Calculated properties

formula & space group & case & experiment & method & remark & calculated band-gap energy [eV] \\
\hline
rhombohedral NiF3 & R-3c & - & - & HISS & doubtful: the run may have ended in a false, metastable or unconverged electronic or spin state & 0.00 \\
Sc2HfAlC & P4/mmm & - & - & HSE12s & - & 0.00 \\
Sr$_{2}$CuInO$_{3}$S & P4/nmm & - & band gap 2.29 eV (powder, diffuse reflectance) & DSH & - & 3.02 \\
zircon-type hafnium orthosilicate & - & - & HfSiO4 (amorphous): band gap 6.0 eV & DD-PBE0 & - & 8.02 \\
ZnNi4AlP & P4/mmm & - & - & WC & - & 0.00 \\
FeMn$_{4}$ & I4/m & P = 12 GPa & - & r2SCAN & - & 0.00 \\
BaRuCoAs2 & I-4m2 & - & - & HSE12+SOC & - & 0.00 \\
Ta$_{2}$Au & I4/mcm & - & - & HSE06 & - & 0.00 \\
La$_{4}$Zn$_{4}$As$_{3}$P & Imm2 & - & - & HSE06 & - & 0.00 \\
cadmoselite (cadmium(II) selenide) & - & -1.5% (11-20) biaxial strain & unstrained CdSe (P63mc): band gap 1.74 eV (300 K) & PBEsol+D3(BJ) & - & 0.60 \\
GaAlAsSb & R3m & - & - & LDA & - & 0.00 \\
TaVSi$_{2}$Sb$_{2}$ & P4mm & - & - & MN12-SX & - & 0.00 \\
NiPt$_{2}$Zn & P4/mmm & with the lattice vectors of NiCu$_{2}$Zn & - & PBEsol & - & 0.00 \\
CoIn & Pm-3m & - & - & optPBE-vdW & - & 0.00 \\
CaSnTe$_{2}$ & R-3m & - & - & r2SCAN & - & 1.37 \\
NbAl & C2/m & - & - & r2SCAN+SOC & - & 0.00 \\